DFT results

Formula; Space group; Case; measured; Method; Volume [Å³ per atom]
Pd3B; P6322; -; Pd3B (Pnma): volume 12.49 Å³/atom (diffraction); DFT (r2SCAN); 13.3
BiTa₂S₇; I4/mcm, tetragonal; -; -; r2SCAN+rVV10; 18.3
In5B6; C2/m; -; -; DFT (r2SCAN); 17.0
Ba₂BiCoO₅; I4/mmm, tetragonal; -; -; r2SCAN+U; 15.8
Ag₂MnSe₃S; Pmn2₁, orthorhombic; -; -; r2SCAN+rVV10; 22.2
Ti₈Si; Pca2₁, orthorhombic; -; -; DFT (r2SCAN); 16.8
Li₂Cu₄AuAsCl; P4/nmm, tetragonal; -; -; DFT (r2SCAN); 14.8
AlWO₅; C222₁, orthorhombic; -; -; HSE06+D3; 10.9
HfFeCo2; P4/mmm; -; -; DFT (r2SCAN); 13.7
W₃RhP₂; I4̄m2, tetragonal; non-spin-polarized; -; r2SCAN+rVV10; 14.6
NbOF; P-1; no spin; -; DFT (r2SCAN); 13.0
Ca₄SnO₅; P2₁/m, monoclinic; -; -; DFT (r2SCAN); 14.7